Calculated properties

IrRhAl2 (space group P4/mmm, No. 123), ε_biax = -1% in the (001) plane by DFT-PBEsol -> V/N 13 A^3/atom
Bi2SeTe2, sheet by DFT-PBEsol -> ionization energy 5.4 eV
KScBr4 (space group Cmmm, No. 65), under +1.5% shear between [001] and [100] by DFT-PBE -> mean nearest-neighbor separation 2.743 angstrom, shortest center-to-vertex distance in the Br coordination polyhedron 2.593 angstrom, maximum distance from Br to its first-shell neighbors 2.744 angstrom
tetragonal WSi2 (space group I4/mmm, No. 139) by DFT-PBEsol (remark: without LO-TO splitting) -> ω_max(Γ) 445 cm⁻¹; vs experiment: WSi2 (I4/mmm): highest zone-centre phonon 450 cm⁻¹ (film, Raman scattering)
ordered ZrSi0.5Ge0.5 (space group Immm, No. 71) by DFT-PBE -> electronic DOS in a window of about ±0.2 eV centered on the Fermi energy 0.447 states/eV per atom, average Fermi velocity 4.189 10⁵ m/s
ordered Ge0.5Sn0.5O2 (space group P-4m2, No. 115), fixed HfSnO4 cell by GW (G0W0@PBE) -> theoretical band gap 0.5 eV
ordered Sc0.5Al0.5N (space group P4/mmm, No. 123) by SCAN -> theoretical minimum direct energy gap 1.121 eV
ordered W0.5Mo0.5S2, two-dimensional crystal by revPBE+SOC -> ionization energy 5.6 eV
ZrVSe4 (space group Pc), +1.6% biaxial strain in the (001) plane by HSEsol -> largest local spin magnetic moment μ_spin 1.759 μ_B
zinc-blende InP (space group F-43m), -1% biaxial strain in the (001) plane by DFT-PBE -> orientationally averaged effective hole mass (harmonic average) 0.094 mₑ, strain-induced change in total energy 1.423 meV/atom, mean biaxial stress (tension positive) -0.868 GPa; vs experiment: unstrained InP (F-43m): hole mass 0.56 m_e (300 K)
ordered Ge0.875Si0.125 (space group P3m1, No. 156), uniaxial [11-20] strain of -0.75% by GFN1-xTB (tight binding) -> theoretical band gap 0.0 eV
TaW2N3 (space group R32), +2% biaxial strain in the (0001) plane by DFT-PBE -> electronic DOS in a window of about ±0.2 eV centered on the Fermi energy 0.488 states/eV per atom, strain-induced change in total energy 16.95 meV/atom, mean biaxial stress (tension positive) 12.26 GPa